{"compound": "Ba2ZrGeO6", "space_group": "Fm-3m", "method": "HSE06", "calculated VBM–CBM gap [eV]": 5.60}
{"compound": "C6H10Cl6N4Sn", "space_group": "P2_1/c, No. 14", "method": "HSE06", "calculated VBM–CBM gap [eV]": 3.89}
{"compound": "Ca5Zn2Sb", "space_group": "I4/mcm, No. 140", "method": "r2SCAN", "calculated VBM–CBM gap [eV]": 0.00}
{"compound": "MgTa2O6", "space_group": "Pmn21", "method": "HSE06", "calculated VBM–CBM gap [eV]": 4.67, "expt.": "MgTa2O6 (P42/mnm): band gap = 4.28 eV (absorption edge in optical transmission)"}
{"compound": "Pd2AuGa4", "space_group": "C2/m, No. 12", "method": "r2SCAN", "calculated VBM–CBM gap [eV]": 0.00}
{"compound": "AgNb3Se6", "space_group": "P6_3/mcm, No. 193", "method": "HSE06", "calculated VBM–CBM gap [eV]": 0.00}
{"compound": "PuSbO5", "space_group": "C2/c, No. 15", "method": "HSE06", "calculated VBM–CBM gap [eV]": 3.13}
{"compound": "CaAcAl3O7", "space_group": "P2_1, No. 4", "method": "HSE06", "calculated VBM–CBM gap [eV]": 5.71}
{"compound": "C4H12N6O4S2", "space_group": "C2/c, No. 15", "method": "r2SCAN+rVV10", "calculated VBM–CBM gap [eV]": 2.30}
{"compound": "CuPuCl6", "space_group": "C2/m, No. 12", "method": "r2SCAN+U+rVV10", "calculated VBM–CBM gap [eV]": 0.99}
{"compound": "LiScZrS4", "space_group": "Imma", "method": "r2SCAN", "calculated VBM–CBM gap [eV]": 1.40}
{"compound": "NiF3", "space_group": "P2/m, No. 10", "method": "HSE06", "calculated VBM–CBM gap [eV]": 4.95}
{"compound": "Ag5Zn2Al2", "space_group": "P-1, No. 2", "method": "r2SCAN", "calculated VBM–CBM gap [eV]": 0.00}
{"compound": "Ba2Mn2P2N", "space_group": "C2/m", "method": "HSE06", "calculated VBM–CBM gap [eV]": 0.00}
{"compound": "Sc4NbGa3", "space_group": "I4/mcm, No. 140", "method": "r2SCAN", "calculated VBM–CBM gap [eV]": 0.00}
{"compound": "SrCuScTe2Se", "space_group": "Cmcm", "method": "HSE06", "calculated VBM–CBM gap [eV]": 1.04}